Calculated properties

[PBEsol] Ca2BiNbO6 (Pmm2): theoretical band gap Eg = 1.51 eV
[PBE+D3(BJ)] GaB3SbAs3 (R3m): theoretical band gap Eg = 0.17 eV
[vdW-DF-C09] TaIrAl2 (I-4m2), on the lattice of TaNiAl2: theoretical band gap Eg = 0.00 eV
[HSE06@PBE] MoSSe (P-6m2): theoretical band gap Eg = 1.18 eV; vs observed: MoSSe (P3m1): optical gap 1.68 eV (film, 1 layer, photoluminescence)
[LDA] Zr2VRu3Si3 (Amm2), -4.5% uniaxial strain along [100]: theoretical band gap Eg = 0.00 eV
[HSE06] LiAuCl2 (P4/mmm): theoretical band gap Eg = 1.70 eV
[r2SCAN] Ge2Sb2Te5 (P1), P1 order with 44% unlike pairs: theoretical band gap Eg = 0.30 eV; vs observed: Ge2Sb2Te5 (hexagonal): optical gap 0.5 eV (degenerate p-type, Burstein-Moss shifted)
[LDA] Si5C4Ge (I-4m2): theoretical band gap Eg = 0.00 eV
[PBE] Hf2TaCN2 (Pm), on the lattice of Hf2ZrCN2: theoretical band gap Eg = 0.00 eV
[HSE06] Zr2SnGeO8 (I-42m): theoretical band gap Eg = 3.85 eV
[PBE] Ni2AgGe (Fm-3m), on the lattice of Ni2ZnGe: theoretical band gap Eg = 0.00 eV
[PBE+D3(BJ)] Au4PF (P-43m): theoretical band gap Eg = 0.40 eV
[PBE] O3-NaCrO2 (R-3m), at 5 GPa (remark: doubtful): theoretical band gap Eg = 1.33 eV
[GW (G0W0 from PBEsol)] AlP (P63mc), on the lattice of AlAs: theoretical band gap Eg = 2.78 eV; vs observed: unstrained AlP (F-43m): band gap 2.45 eV (300 K)
[LDA] Zr2HfSnTe8, 2D sheet, +0.8% biaxial strain in its plane: theoretical band gap Eg = 0.00 eV
[PBE] Zr2NTe (Pmm2): theoretical band gap Eg = 0.00 eV
[LDA] HgGeSeTe (P4/mmm): theoretical band gap Eg = 0.00 eV
[LDA] NaBiO2 (R-3m) (remark: doubtful: the gap is so narrow that the bands may be crossed or inverted): theoretical band gap Eg = 0.12 eV
[PBE] MgZn2O3 (Cm), +2% biaxial strain in the (010) plane: theoretical band gap Eg = 1.28 eV; vs observed: MgZn2O3 (alloy, P63mc): band gap 3.99 eV (film, optical transmission)
[LDA] Ga2Al3P2As3 (R3m), +3% uniaxial strain along [1-100]: theoretical band gap Eg = 0.83 eV
[PBE] Sr2BiTaO6 (P4/mmm), at 12 GPa: theoretical band gap Eg = 0.00 eV
[HSE03] BaSrZrPbO6 (Pmm2), on the lattice of BaSrTiPbO6: theoretical band gap Eg = 3.26 eV
[r2SCAN] V2O5 (I4/mmm), at 1.5 GPa: theoretical band gap Eg = 0.00 eV; vs observed: V2O5 (orthorhombic layered (Pmmn)) at ambient pressure: optical gap 2.38 eV (optical reflectance)
[PBEsol] AlSbO4 (P3221): theoretical band gap Eg = 2.64 eV
[HSE06@PBE] GeSiO4 (P21), +1.5% uniaxial strain along [100]: theoretical band gap Eg = 6.09 eV
[HSE06@PBE] sinoite (Si2N2O), +2% uniaxial strain along [100], other dimensions held: theoretical band gap Eg = 6.16 eV
[HSE06@PBE] Ge3N4 (I-43d): theoretical band gap Eg = 3.16 eV
[HSE03] rutile-type VF2, -0.5% biaxial strain in the (001) plane: theoretical band gap Eg = 2.76 eV
[PBE] Sc2PbS4 (Pnma), +2.4% biaxial strain in the (001) plane, other dimensions held: theoretical band gap Eg = 1.56 eV
[HSE06+D3(BJ)] In2AsSb (P3m1): theoretical band gap Eg = 0.00 eV; vs observed: InAs0.50Sb0.50 (alloy, zinc blende, F-43m): band gap 0.11 eV (film, 5 K, magneto-infrared transmission)
[GLLB-SC] ScTaO4 (I-4m2), +3% uniaxial strain along [100], other dimensions held: theoretical band gap Eg = 5.14 eV
[PBEsol+U] HfZrGe2O8 (I-4): theoretical band gap Eg = 3.76 eV